Compound & Symmetry & System & expt. & Theory & Remark & Calculated E_gap [eV] \\
\hline
tetragonal Ti₂CaSrO₆ & P4/mmm & - & - & GGA-PBEsol & - & 1.87 \\
hexagonal MoSeTe & P6̄m2 & -2% biaxial strain in the (0001) plane & - & rev-vdW-DF2 & doubtful: the gap is so narrow that the bands may be crossed or inverted & 0.02 \\
rhombohedral Al₂GaInO₆ & R3 & - & - & GW (G₀W₀@PBE) & - & 5.20 \\
tetragonal YNaAsBr & P4/mmm & -2% biaxial strain in the (001) plane & - & LDA & - & 0.00 \\
trigonal ZnCdTe₂ & P3m1 & +1.5% uniaxial strain along [11-20] & - & PBE0@PBE & - & 2.22 \\
hexagonal SbF₅ (antimony pentafluoride) & P6₃/mmc & - & - & LDA & - & 4.04 \\
monoclinic ZnSn₅O₆ & Pm & - & - & HSE06@PBE & - & 1.09 \\
AlB7N8 & Pmm2 & - & - & WC & - & 2.02 \\
orthorhombic Mo₂WTaS₈ & Imm2 & +3.6% biaxial strain in the (010) plane & - & r2SCAN+D3(BJ) & - & 0.00 \\
orthorhombic InAlSc₂N₄ & Pmm2 & - & - & GGA-PBE & - & 1.27 \\
rhombohedral AlGaN₂ & R3m & +1% biaxial strain in the (11-20) plane & - & GGA-PBEsol & - & 2.46 \\
3C-silicon carbide & - & +1% biaxial strain in the (001) plane & unstrained SiC (β (cubic, diamond-type), F-43m): band gap = 2.2 eV & RPBE & - & 1.44 \\
trigonal Pt₂SSe₃ & P3̄m1 & P-3m1 order with 25% unlike pairs & - & r²SCAN & - & 0.00 \\
cubic FeSi (iron monosilicide) & P2₁3 & on the lattice of RuSi & unstrained FeSi (B20, P213): band gap = 0.05 eV (at low temperature, approximate) & LAK & - & 0.00 \\
Ga2SeS & P3m1 & - & - & PBEsol+D3 & - & 0.96 \\
monoclinic NbTaY₂O₈ & P2 & at 12 GPa & - & GW (G₀W₀@PBE) & - & 5.37 \\
tetragonal SnZrCa₂O₆ & P4/mmm & - & - & HSE06@PBE & - & 5.45 \\
trigonal Ca₃P₂ (calcium phosphide) & P3̄m1 & +2% uniaxial strain along [11-20], other dimensions held & - & GLLB-SC & - & 2.21 \\
PbSiS3 & R3c & +2% uniaxial strain along [0001], other dimensions held & - & HSE & - & 2.21 \\
monoclinic Zn₅MgO₆ & Cm & +1.6% biaxial strain in the (001) plane, other dimensions held & - & GGA-PBE & - & 1.01 \\
cubic AlGaO₃ & Pm3̄m & - & AlGaO3 (alloy, R-3c): band gap = 6.45 eV (film, XPS energy-loss onset) & MS2 & - & 0.00 \\
Mo2TeSe & P3m1 & - & - & LDA & - & 0.00 \\
cubic AlW₂Nb & Fm3̄m & - & - & LDA (VWN) & - & 0.00 \\
hexagonal AlInSc₂O₆ & P6̄m2 & on the lattice of Sc2GaAlO6 & - & HSE & - & 4.57 \\